1. hexagonal gallium monophosphide, -0.75% biaxial strain parallel to (11-20): DFT-r2SCAN theoretical minimum direct band gap 1.675 eV [observed: GaP (P63mc): band gap = 2.19 eV (nanostructure, film, 10 K, photoluminescence excitation)]
2. Sn2PtPdS8 (space group P-1, #2), +3.6% biaxial strain parallel to (100): HSE06+D3(BJ) theoretical minimum direct band gap 1.474 eV, energy relative to the unstrained structure 30.14 meV/atom, mean in-plane stress (negative in compression) 6.567 GPa
3. h-boron nitride (space group P63/mmc, #194), uniaxially strained by +1.5% along [1-100], zero transverse strain: QSGW theoretical minimum direct band gap 7.333 eV [observed: BN (hexagonal (layered), P63/mmc): smallest direct gap = 6.42 eV (film, 300 K, photocurrent excitation spectroscopy)]
4. Ag2KCsTe2 (space group P-3m1, #164), lattice parameters set to CsKNa2Te2 values: revPBE0+SOC theoretical minimum direct band gap 1.963 eV
5. AlGa2InAs4 (space group I-42m, #121): WC theoretical minimum direct band gap 0.379 eV
6. CdCu2GeTe4 (space group I-42m, #121): DFT-HSE06 theoretical minimum direct band gap 0.696 eV
7. CF5NS2 (space group P-1, #2), external pressure of 2 GPa: HSE06+D3(BJ) theoretical minimum direct band gap 4.617 eV
8. Zn2SeTe (space group P3m1, #156): DFT-HSE06 theoretical minimum direct band gap 1.564 eV [observed: ZnSe0.5Te0.5 (alloy, F-43m): band gap = 2.3 eV]